{"compound": "monoclinic Na2Li3InO4", "space_group": "C2", "method": "DFT (PBEsol)", "static dielectric constant κ": 8.9}
{"compound": "orthorhombic LiSi2P3", "space_group": "Imm2", "system": "+0.75% shear strain between [001] and [100]", "method": "SCAN+rVV10", "E_strained − E_unstrained [meV per atom]": 0.255, "τ_shear [GPa]": 0.427}
{"compound": "monoclinic scandium niobate (ScNbO4)", "space_group": "C2/c", "method": "sX-LDA", "calculated bandgap [eV]": 4.79, "experiment": "ScNbO4 (monoclinic wolframite-type, P2/c): band gap = 4.8 eV (powder, UV-vis diffuse reflectance)"}
{"compound": "tetragonal BaCu2O2", "space_group": "I4_1/amd", "method": "hybrid DFT (HSE06)", "calculated bandgap [eV]": 2.58}
{"compound": "monoclinic SrInClBr2", "space_group": "P2_1/m", "system": "+1.2% biaxial strain in the (001) plane", "method": "DFT (r2SCAN)", "largest Sr–ligand distance in the first coordination shell [Å]": 3.180, "(001) out-of-plane strain [%]": -1.258}
{"compound": "tetragonal BaGa3Al4", "space_group": "P4/mmm", "method": "DFT (PBEsol)", "remark": "without LO-TO splitting", "top zone-centre optical mode [cm⁻¹]": 331}
{"compound": "trigonal Al2NP", "space_group": "P3m1", "method": "vdW-DF2", "E_form [eV atom⁻¹]": -0.93}
{"compound": "tetragonal platinum(II) sulfide (PtS)", "space_group": "P4_2/m", "system": "-0.75% biaxial strain in the (001) plane", "method": "hybrid DFT (HSE06)", "(001) out-of-plane strain [%]": 0.639}
{"compound": "tetragonal ordered Mg0.2Cd0.8O", "space_group": "I4/m", "method": "hybrid DFT (HSE06)", "calculated minimum direct band gap [eV]": 2.615}
{"compound": "orthorhombic PtPO2F6", "space_group": "Cmmm", "method": "HSE06+D3(BJ)", "E_form [eV atom⁻¹]": -1.19}
{"compound": "hexagonal Ti4GeC2S", "space_group": "P-6m2", "method": "DFT (r2SCAN)", "E_form [eV atom⁻¹]": -1.19}
{"compound": "hexagonal molybdenum phosphide (MoP)", "space_group": "P-6m2", "system": "+2.4% uniaxial strain along [1-100], other dimensions held", "method": "DFT-LDA", "density of states N(E) averaged over approximately E_F ± 0.2 eV [states/eV per atom]": 0.441, "average band velocity magnitude at E_F [10⁵ m/s]": 5.657, "E_strained − E_unstrained [meV per atom]": 9.395, "uniaxial normal stress (compression negative) [GPa]": 8.584}
{"compound": "tetragonal Sc2Au4Cu2B", "space_group": "I4/mmm", "method": "MS1", "density of states N(E) averaged over approximately E_F ± 0.2 eV [states/eV per atom]": 0.416}
{"compound": "orthorhombic Mn2B2Si", "space_group": "Cmmm", "method": "DFT (PBEsol)", "lowest Γ-point phonon frequency excluding acoustic modes (imaginary reported as negative) [cm⁻¹]": 184.5}
{"compound": "tetragonal tin telluride (SnTe)", "space_group": "P4_2/mmc", "system": "on the lattice of PtTe", "method": "hybrid DFT (HSE06)", "average band velocity magnitude at E_F [10⁵ m/s]": 6.735}
{"compound": "ZnHg2SeTe2", "space_group": "P3m1", "method": "DFT-LDA", "remark": "without LO-TO splitting", "top zone-centre optical mode [cm⁻¹]": 192}